Computed values

crystal & space group & case & method & remark & result & experimental value \\
\hline
RhCoNi2Pt2 & Cm & - & DFT-PBEsol & - & formation energy 0.02 eV per atom & - \\
H$_2$Ca$_2$O$_3$ & P$\bar{3}$m1, No. 164 & [11$\bar{2}$0] axis strained by +1.6%, remaining dimensions unchanged & rev-vdW-DF2 & - & onset of strong absorption (10 per μm) 4.988 eV; reflectance at 589 nm 8.235 %; refractive index at 589 nm 1.805; extinction coefficient at 589 nm 0.000; refractive index at 193 nm 1.909; extinction coefficient at 193 nm 0.420 & - \\
MoMnIrGe & F$\bar{4}$3m, No. 216 & - & PET-OMat-S (machine-learned potential) & - & bulk modulus 219 GPa & - \\
LaMnSiN & P4/nmm & -3.6% uniaxial strain along [001] & DFT-PBEsol & - & energy relative to the unstrained cell 15.02 meV/atom; uniaxial stress, positive in tension -8.762 GPa & - \\
Ag$_2$AuCu$_5$ & Amm2, No. 38 & - & DFT (r2SCAN) & doubtful: two programs disagree under PBEsol & refractive index at 193 nm 1.117 & - \\
In2ScAl2N5 & I-4m2 & - & DFT (r2SCAN) & - & theoretical smallest direct gap 1.560 eV & - \\
YSc$_2$AlC & P4/mmm, No. 123 & - & LAK & doubtful: it includes the strain energy of another functional's geometry & formation energy -0.60 eV per atom & - \\
CoNiP & P4/nmm & +1.5% biaxial strain in the (100) plane & SCAN & doubtful: the average over energy may be far from the value at the Fermi level itself, and can even change the other way & density of states within about 0.2 eV of the Fermi level 0.172 states/eV per atom & - \\
NbCrSe$_5$ & P2$_1$/m, No. 11 & - & rev-vdW-DF2 & - & magnetic moment 0.38 μB per atom & - \\
indium antimonide & Cmcm, No. 63 & shear strain of +1.5% between the [010] and [100] directions & hybrid DFT (HSE06) & - & theoretical band gap 0.00 eV & unstrained InSb (zinc blende, F-43m): band gap = 0.24 eV \\
FePt$_6$Cu & P4/mmm, No. 123 & - & DFT (LDA) & without LO-TO splitting & highest zone-center phonon 215 cm⁻¹ & - \\
CH3Cl & P21/c & at 2 GPa & HSE06+D3(BJ) & - & theoretical smallest direct gap 7.002 eV; hole mass (harmonic mean over directions) 2.229 m_e & - \\
CuNi$_2$VS$_4$ & P$\bar{4}$2m, No. 111 & - & DFT (r2SCAN) & - & formation energy -0.71 eV per atom & - \\
LiAgB2S4 & I-4 & +1.12% shear strain between [110] and [001] & DFT-PBEsol & doubtful & hole mass (harmonic mean over directions) 0.986 m_e & - \\
Mg$_5$HgS$_4$Te$_2$ & P3m1, No. 156 & - & MACE-MPA-0+D3(BJ) (machine-learned potential) & - & elastic constant C44 8.16 GPa; Poisson's ratio (Hill average) 0.389; longitudinal speed of sound in a polycrystal 4.069 km/s; transverse speed of sound in a polycrystal 1.733 km/s; elastic Debye temperature 195.8 K & - \\
CoNiZnO$_4$ & Imma, No. 74 & - & PET-OMat-S (machine-learned potential) & - & volume 10.1 Å³ per atom & - \\
TaRh$_3$Co$_3$Al & Amm2, No. 38 & shear strain of +2.25% between the [001] and [010] directions & DFT-PBEsol & - & density of states within about 0.2 eV of the Fermi level 0.949 states/eV per atom; energy relative to the unstrained cell 2.319 meV/atom; shear stress 2.594 GPa & - \\
GeI3 & R-3 & -3% biaxial strain in the (10-10) plane & evGW0@r²SCAN & - & theoretical band gap 3.99 eV & - \\
Ca$_3$NiTiO$_6$ & R$\bar{3}$c, No. 167 & lattice fixed to that of Ca$_3$NiMnO$_6$ & DFT-PBEsol & - & largest spin moment on one atom 1.447 μB & - \\
YSc$_4$BN$_6$ & P2/m, No. 10 & - & DFT (r2SCAN) & - & formation energy -1.40 eV per atom & - \\
Y$_5$SiS$_4$ & I4/m, No. 87 & - & DFT-PBEsol & - & density of states within about 0.2 eV of the Fermi level 0.367 states/eV per atom & - \\
Sr$_3$Pb$_3$N$_2$Bi$_2$ & P$\bar{3}$m1, No. 164 & - & mBEEF & - & volume 28.3 Å³ per atom & - \\
C$_3$NH$_5$Br & - & two-dimensional (2D) nanosheet & HSEsol & - & ionization energy 7.42 eV & - \\
MgZn7O8 & Cm & +0.8% biaxial strain in the (100) plane & DFT-PBEsol & - & electron effective mass 0.17 electron masses & - \\
Ba2CaAs2 & Ibam & - & DFT (r2SCAN) & - & formation energy -1.36 eV per atom & - \\
TaRu2In & Fm-3m & +4.5% shear strain between [110] and [001] & DFT-PBEsol & - & energy relative to the unstrained cell 12.25 meV/atom; shear stress 5.630 GPa & - \\
VSnS$_4$ & I$\bar{4}$, No. 82 & - & DFT-PBEsol & - & formation energy -0.46 eV per atom & - \\
Mg$_3$Y$_2$Co$_2$ & Cmmm, No. 65 & shear strain of +2.4% between the [100] and [010] directions & DFT (r2SCAN) & - & density of states within about 0.2 eV of the Fermi level 0.663 states/eV per atom; energy relative to the unstrained cell 1.138 meV/atom; shear stress 0.706 GPa & - \\
MnAl$_6$Sn$_2$ & P$\bar{6}$2m, No. 189 & - & DFT (r2SCAN) & - & volume 18.4 Å³ per atom & - \\
Mg2HfTiN4 & P1 & - & DFT-PBEsol & - & volume 10.4 Å³ per atom & - \\
H$_6$SeSBr$_2$ & R3m, No. 160 & under biaxial strain of -0.5% in the (0001) plane & r²SCAN+D3(BJ) & doubtful: it relaxed to a cell whose proportions differ from the given one's by over 8% & theoretical smallest direct gap 4.746 eV & - \\
Zr$_5$In & Cmmm, No. 65 & - & DFT (r2SCAN) & - & density of states within about 0.2 eV of the Fermi level 1.113 states/eV per atom & - \\